Simulation summary

1. AlIn3O8Zn2 (#166): HSE calculated Eg 3.34 eV
2. NaAuBaSe2 (P2/c): revTPSS calculated Eg 2.06 eV
3. SrMgO2 (R-3m): mBJ calculated Eg 5.17 eV
4. GeS4Se4Si3 (#44): M05 calculated Eg 3.36 eV
5. bismuth niobate (BiNbO4) (#36): r²SCAN calculated Eg 2.76 eV [experiment: BiNbO4 (phase not stated): band gap = 2.6 eV]
6. Fe2Na2OTe2 (#139), at the lattice parameters of Na2Fe2OSe2: HSE (remark: doubtful) calculated Eg 0.82 eV
7. LiNbO3-type ZnGeO3 (R3c): GGA-PBEsol calculated Eg 1.66 eV
8. Bi3GaSe3Te3 (#6): r2SCAN+rVV10 calculated Eg 0.33 eV
9. Ca122 (CaFe2As2) (#164): SCAN (remark: not the ground state) calculated Eg 0.00 eV
10. Al5P2Sb3 (#5): evGW@r2SCAN calculated Eg 1.98 eV
11. Au2ClCs3 (#123): HSE calculated Eg 2.00 eV
12. Al2TiV (#123): HSE calculated Eg 0.00 eV
13. alpha-PbO2-type germania (#60), +1.5% (001) biaxial strain, out-of-plane dimension fixed: r²SCAN calculated Eg 2.43 eV [experiment: unstrained GeO2 (rutile, P42/mnm): band gap = 4.68 eV (10 K, optical absorption)]
14. Au3F2Se (#71): HSE calculated Eg 0.00 eV
15. Ga4N3P (#215), at the lattice parameters of Al4N3P: GGA-PBEsol calculated Eg 0.00 eV
16. AlB2N3 (#36), 8 GPa: HSE calculated Eg 5.74 eV